Computed values

* Ti2W2Os2Si3 (Ima2): PBE formation energy -0.51 eV/atom
* Cu2SnS3 (Cc): r²SCAN+rVV10 volume 19.7 Å³/atom; vs experimental value: volume 20.06 Å³/atom (293 K, diffraction)
* double perovskite barium magnesium tungstate (#225): r2SCAN shear modulus 82 GPa, Young's modulus 205 GPa
* Cs$_2$Zn$_3$S$_4$ (#21): PBE formation energy -0.95 eV/atom